Simulation summary

SG4 gives TiSiGe in Pm an average volume per atom of 15 Å³ per atom.
HSE06 hybrid DFT gives HfSi in Fm-3m an average volume per atom of 19 Å³ per atom. Experimentally, HfSi (Pnma) has a volume of 16.97 Å³/atom (diffraction).
HSE06 hybrid DFT predicts that YAlO3 in Pmc21 has an average volume per atom of 11 Å³ per atom. As measured, YAlO3 (P63/mmc) has a volume of 12.34 Å³/atom (diffraction).
r²SCAN+D3(BJ)-ATM predicts that CdMgS2 in Pmc21 has an average volume per atom of 24 Å³ per atom.
DFT-LDA gives Co3Fe2Si3 in Amm2 an average volume per atom of 10 Å³ per atom.
N12 predicts that In4Ca2SrO9 in R32 has an average volume per atom of 14 Å³ per atom.
mBEEF predicts that Ba6Mg6AsP5H6 in P31m has an average volume per atom of 22 Å³ per atom.
r2SCAN meta-GGA gives AgKO2 in P2/m an average volume per atom of 16 Å³ per atom.
r2SCAN meta-GGA gives RhYTe in F-43m an average volume per atom of 23 Å³ per atom.
GGA-PBEsol predicts that La4SbTe2S in P2/m has an average volume per atom of 31 Å³ per atom.
PET-MAD-S 1.6 (machine-learned potential) predicts that LiNbOsSn in F-43m has an average volume per atom of 16 Å³ per atom.
HISS gives IrMn3Hf4 in Pmmm an average volume per atom of 16 Å³ per atom.
DFT-LDA predicts that PtPd2Yb in P4/mmm has an average volume per atom of 15 Å³ per atom.
r²SCAN+D3(BJ) gives TiSn3S8 in P2/m an average volume per atom of 22 Å³ per atom.
r2SCAN meta-GGA predicts that Zn2BaSb2 in P-3m1 has an average volume per atom of 29 Å³ per atom.
PET-OMat-S (machine-learned potential) predicts that In3Al3N5As in Cm has an average volume per atom of 15 Å³ per atom.
r2SCAN meta-GGA predicts that Al4CuAu3La2 in P-4m2 has an average volume per atom of 20 Å³ per atom.
GGA-PBEsol gives MnCr2V in F-43m an average volume per atom of 11 Å³ per atom.
GGA-PBEsol gives Ba2Rh in P-3m1 an average volume per atom of 41 Å³ per atom.
HSE06 hybrid DFT predicts that Pb2Sb2O4ICl in Amm2 has an average volume per atom of 21 Å³ per atom.
GGA-PBEsol predicts that AgLaSi in Cmcm has an average volume per atom of 23 Å³ per atom.
DFT-LDA predicts that SiGe in P-6m2 has an average volume per atom of 21 Å³ per atom.
MACE-MPA-0 (machine-learned potential) gives W2Ca3N6 in I4/mmm an average volume per atom of 14 Å³ per atom.
GGA-PBEsol gives Cd2PbCs2Se4 in C2/m an average volume per atom of 32 Å³ per atom.